First-principles data

Calculations on rosiaite-type MnSb2O6 with r2SCAN yield a volume of 12.2 Å³/atom. Measurements on it find a volume of 12.16 Å³/atom (298 K, diffraction).
With r2SCAN, we obtain for CuMnBaAsTe (P4/nmm) a volume of 24.6 Å³/atom.
Calculations on Hg3CaAs6O18Br2 (P-1) with r²SCAN+rVV10 yield a volume of 13.0 Å³/atom.
With r2SCAN, we obtain for B3 BeTe a volume of 22.6 Å³/atom.
With r²SCAN+rVV10, we obtain for GeTa2Te6 (C2/c) a volume of 32.5 Å³/atom.
Calculations on ordered Cs0.5Li0.5Si (Fd-3m) with r2SCAN yield a volume of 30.4 Å³/atom.
With r2SCAN, we obtain for Ca2Gd2O5 (calcium gadolinium oxide) (C2/m) a volume of 14.2 Å³/atom.
With r2SCAN, we obtain for Rb2NiO3 (Cmcm) a volume of 19.6 Å³/atom.
With r²SCAN+rVV10, we obtain for InSb (indium antimonide) (P-3m1) a volume of 35.0 Å³/atom. Experimentally, InSb (F-43m) has a volume of 34.12 Å³/atom (diffraction).
Calculations on Hf2SiO6 (P-1) with r2SCAN yield a volume of 11.9 Å³/atom.
With r2SCAN, we obtain for Li2SrNiCuN2 (Amm2) a volume of 13.6 Å³/atom.
With r2SCAN, we obtain for the Zr-Co-Zn compound Zr3CoZn (Cmmm) a volume of 18.7 Å³/atom.
Calculations on Ta2IrSi (P42/n) with r2SCAN yield a volume of 15.8 Å³/atom.
Calculations on the Ca-Pt-Tl compound CaPtTl2 (Cmcm) with r2SCAN yield a volume of 24.0 Å³/atom.
With r2SCAN, we obtain for Zr3Rh2In3 (P-62m) a volume of 20.0 Å³/atom.
With r²SCAN+rVV10, we obtain for VSb (vanadium antimonide) (P4/nmm) a volume of 21.5 Å³/atom.